Simulation summary

At the GGA-PBEsol level, the (100) surface of BaPtSi3 [I4mm] (4.4 Å film) shows a work function of 3.53 eV.

At the GGA-PBE level, Cd substituting for In in InAl2N3 [P21] (1 in 4) (remark: doubtful) shows a net spin moment of the cell of 0.872 μB and a largest spin moment on one atom of 0.217 μB.

According to SCAN, orthorhombic Ca3SiO [#74] has a calculated widest gap near the Fermi level of 0.378 eV and a calculated gap between filled and empty levels of 0.378 eV. In the lab, it shows a band gap of 0.87 eV (powder, diffuse reflectance).

According to r²SCAN, a free-standing 2D crystal of trigonal HfPt3Se4Te4 [#156] (1-layer slab) (remark: doubtful) has an ionization potential of 5.56 eV.